DFT (r2SCAN) predicts that VBN2 (01-12) [#160] (remark: may be polar) has a surface energy per unit area of 1.93 J/m^2.
DFT (r2SCAN) predicts that Cr5B2 [#59] has a formation energy per atom of -0.21 eV per atom.
r2SCAN+rVV10 predicts that GaNbTe3 [#129] (remark: the magnetic order is undecided) has a largest site-resolved magnetic moment of 0.37 μ_B, a volume magnetization μ0M of 0.04 T, an abs(P(EF)) of 21 % and a magnetic energy difference ΔE = E_other − EFM (lowest-energy other order) of 0.0 meV per magnetic atom.
r2SCAN+U predicts that RbFeF4 [Pmmn] has a D_calc of 3.94 g/cm³ and a ΔE vs. competing phases of -10 meV/atom.
DFT (r2SCAN) predicts that CoIrP [#62] has a cell volume per atom of 12.9 A^3/atom.
r2SCAN+rVV10 gives In2WO5(O2) [Pna21] a D_calc of 7.80 g/cm³, a ΔE vs. competing phases of 155 meV/atom and a crystal binding energy relative to isolated atoms of 5.11 eV per atom.
r2SCAN+rVV10 predicts that NbBi2Sb [#2] has a D_calc of 9.16 g/cm³, a ΔE vs. competing phases of 88 meV/atom, a crystal binding energy relative to isolated atoms of 3.76 eV per atom and a Fermi-level density of states of 0.43 per eV per atom.
DFT (r2SCAN) predicts that Sr2Sc2O5 [#62] has a cell volume per atom of 14.4 A^3/atom.
DFT (r2SCAN) gives SrGePN3 [Pnma] a magnetization M of 0.00 Bohr magnetons per atom.
As measured, TaFe2 (P63/mmc) has a Young's modulus of 282 GPa (nanoindentation). DFT (r2SCAN) predicts that TaFe2 [#194] has a shear modulus of elasticity of 103 GPa and a Young's modulus of elasticity of 264 GPa.
DFT (r2SCAN) gives FeCo2Si5 [#166] (ISPIN = 1) a cell volume per atom of 12.0 A^3/atom.
DFT (r2SCAN) predicts that FeSi (011) [#14] has a vacuum work function of 4.73 eV.
r2SCAN+DMFT at 600 K with a fixed double counting, paramagnetic gives Co2Pd3Zn4 [#164] a DMFT spectral gap in the paramagnetic state of 0.0 eV.
DFT (r2SCAN) predicts that Au2Si3Bi [#63] has a calculated energy band gap of 0.00 eV.
hybrid DFT (HSE06) predicts that CsBiSe2 [#15] has a calculated minimum direct energy gap of 2.37 eV.
DFT (r2SCAN) gives ZnSiN2 [#92] a formation energy per atom of -0.92 eV per atom.